GW (G₀W₀@PBE) gives elpasolite NaCs2SbCl6 a theoretical direct band gap of 5.077 eV.
r2SCAN meta-GGA gives orthorhombic Ba2OBr2 [Cmmm, No. 65] a theoretical direct band gap of 3.567 eV.
LAK predicts that tetragonal TiZrLi4Si2O10 [P4mm, No. 99] (+1.2% biaxial strain in the (001) plane) has a theoretical direct band gap of 3.853 eV.
revPBE gives monoclinic MoZrO5 [Pm, No. 6] (+1% biaxial strain in the (010) plane) a theoretical direct band gap of 1.514 eV.
PW91 predicts that K2SnBr6 [P21/c] has a theoretical direct band gap of 1.811 eV.
HSE06 hybrid DFT predicts that AlCu2InO4 [P-3m1] (on the lattice of ScCu2InO4) has a theoretical direct band gap of 2.873 eV.
rSCAN predicts that zinc-blende ZnS has a theoretical direct band gap of 2.542 eV. Experimentally, it has a band gap of 3.7 eV (sphalerite, 0 K).
HSE06@PBE predicts that trigonal Ag3CsO2 [P-3m1, No. 164] (+1.6% biaxial strain in the (0001) plane, other dimensions held) has a theoretical direct band gap of 2.647 eV.
HSE06@PBE predicts that spinel CdGa2O4 [Fd-3m] (-2% uniaxial strain along [110]) has a theoretical direct band gap of 3.049 eV. In the lab, unstrained CdGa2O4 (Fd-3m) shows a band gap of 3.5 eV (powder, diffuse reflectance).
PBE0@PBE predicts that trigonal Bi2Mg2Sr [P-3m1, No. 164] (-2.4% uniaxial strain along [11-20]) has a theoretical direct band gap of 1.696 eV.
DFT (PBE) gives zinc-blende Si0.5Sn0.5 a theoretical direct band gap of 0.677 eV.
DFT (PBE) predicts that trigonal ordered Na0.5Li0.5S [P3m1, No. 156] has a theoretical direct band gap of 1.151 eV.
HSE06 hybrid DFT gives Ag3Cu5O4 [C2] a theoretical direct band gap of 1.655 eV.
WC gives trigonal AlGaInP3 [P3m1, No. 156] (+2% biaxial strain in the (0001) plane) a theoretical direct band gap of 0.902 eV.
DFT (PBE) gives TiSi3O8 [Cmmm] a theoretical direct band gap of 1.826 eV.
DFT (PBEsol) gives monoclinic SrC2N2S2 [C2/c, No. 15] (-3% biaxial strain in the (001) plane) a theoretical direct band gap of 3.679 eV.
DFT (PBEsol) predicts that GaAlB2N4 [Amm2] (+2% uniaxial strain along [100]) has a theoretical direct band gap of 3.043 eV.
HSE06@PBE predicts that orthorhombic BiLiTeO6 [Imma, No. 74] has a theoretical direct band gap of 1.710 eV.
DFT (PBE) predicts that trigonal Al5InN6 [P3m1, No. 156] has a theoretical direct band gap of 1.514 eV.
DFT (PBE) predicts that rhombohedral GaTlCs2Cl3F3 [R3m, No. 160] has a theoretical direct band gap of 1.790 eV.
HSE06@PBE predicts that W3MoO12 [I4mm] (at 2 GPa) has a theoretical direct band gap of 2.005 eV.
rev-vdW-DF2 predicts that monoclinic ordered Sc0.125In0.875N [C2/m, No. 12] (-3% uniaxial strain along [001]) (remark: doubtful: the gap is so narrow that the bands may be crossed or inverted) has a theoretical direct band gap of 0.149 eV.
r2SCAN meta-GGA predicts that spinel Rh2MnO4 has a theoretical direct band gap of 1.189 eV.
GW (G₀W₀@PBE) predicts that beta-PbF2 has a theoretical direct band gap of 6.447 eV. When it is measured, the band gap is 5.0 eV (cubic).